Computed values

formula & symmetry & functional & theoretical band gap [eV] & experiment \\
\hline
Ca1 Cu1 Rh1 & Imma, No. 74 & r²SCAN & 0.00 & - \\
N2 Sr1 Zn2 & P$\bar{3}$m1, No. 164 & HSE06 & 1.66 & band gap 1.6 eV (powder) \\
ordered Ba$_{1.5}$Sr$_{0.5}$LuBiO$_6$ & P$\bar{4}$m2, No. 115 & r²SCAN & 2.37 & - \\
CuAu-I ordered In$_{0.5}$Ga$_{0.5}$As & - & DD-RSH-CAM with spin-orbit coupling & 0.68 & In0.5Ga0.5As (alloy, F-43m): band gap 0.72 eV (polycrystal, 300 K, direct, n = 5e16 to 2.5e18 cm-3, photoconductivity) \\
ordered Mg$_{0.75}$Cd$_{0.25}$Rh & R$\bar{3}$m, No. 166 & r²SCAN & 0.00 & - \\
O9 Te4 & R$\bar{3}$, No. 148 & HSE06+D3 & 3.72 & - \\
Zr3Te2S4 & P3m1 & rev-vdW-DF2 & 0.00 & - \\
Bi3 Br2 O4 Tl1 & Amm2, No. 38 & HSE06 & 2.34 & - \\